Q: What does HSE03 give for ordered KCl$_{0.5}$I$_{0.5}$ (space group No. 123)?
A: The theoretical VBM–CBM gap is 5.2 eV.

Q: What does optB88-vdW give for LiC (space group Immm)?
A: The theoretical VBM–CBM gap is 3.4 eV.

Q: What does WC give for HfZr$_{3}$Si$_{3}$Ge (space group No. 6)?
A: The theoretical VBM–CBM gap is 0.0 eV.

Experiment gives bulk PbS (Fm-3m) a band gap of 0.41 eV (bulk).
Task: estimate the PBEsol result for a (001)-oriented surface of galena (PbS) (11.8 Å film).
Answer: theoretical VBM–CBM gap 1.1 eV

Task: estimate the HSE06 result for InOCl (space group Pmmn).
Answer: theoretical VBM–CBM gap 3.9 eV

Experimentally, InGaO3 (β-Ga2O3 type, C2/m) has a band gap of 3.3 eV (approximate).
Q: What does HSE06@PBE give for hexagonal InGaO$_{3}$?
A: The theoretical VBM–CBM gap is 3.2 eV.

Q: What does PBE give for a (10-11)-oriented surface of Ni$_{2}$Cu$_{3}$ (space group No. 166) (8.7 Å film)?
A: The theoretical VBM–CBM gap is 0.0 eV.

When In0.5Ga0.5N (alloy, wurtzite, P63mc) is measured, the band gap is 1.75 eV (film, 295 K, optical absorption).
Task: estimate the HSE06@PBE result for InGaN2 (space group Cm).
Answer: theoretical VBM–CBM gap 1.3 eV

When NbN (phase not stated) is measured, the band gap is 0 eV (a metal, no gap).
Q: What does PBE give for NbN (space group No. 109)?
A: The theoretical VBM–CBM gap is 0.3 eV.

Q: What does PBEsol give for InAlO$_{3}$ (space group No. 8)?
A: The theoretical VBM–CBM gap is 1.5 eV.

Task: estimate the PBEsol result for the (11-20) surface of CSi3 (space group P3m1) (11.8 Å film).
Answer: theoretical VBM–CBM gap 0.0 eV

Task: estimate the PBEsol result for a (11-20)-oriented surface of rhombohedral perovskite BiAlO$_{3}$ (10.8 Å film).
Answer: theoretical VBM–CBM gap 2.3 eV

Experimentally, bulk Al (phase not stated) has a band gap of 0 eV (a metal, no gap).
Q: What does SCAN give for a (0001)-oriented surface of dhcp Al (16.5 Å film)?
A: The theoretical VBM–CBM gap is 0.0 eV.

Task: estimate the PBE result for Ga$_{4}$ScAl$_{3}$P$_{8}$ (space group No. 42).
Answer: theoretical VBM–CBM gap 1.6 eV

Task: estimate the LDA result for a two-dimensional (2D) nanosheet of ordered Sn$_{0.5}$Ge$_{0.5}$Se (space group No. 11) (1 layer).
Answer: theoretical VBM–CBM gap 0.9 eV

When WS2 (R3m) is measured, the optical gap is 2.0 eV (nanostructure, 1 layer, 295 K, photoluminescence).
Task: estimate the HSE06@PBE result for a two-dimensional (2D) nanosheet of 3R-WS$_{2}$ (space group No. 160) (3 layers).
Answer: theoretical VBM–CBM gap 1.6 eV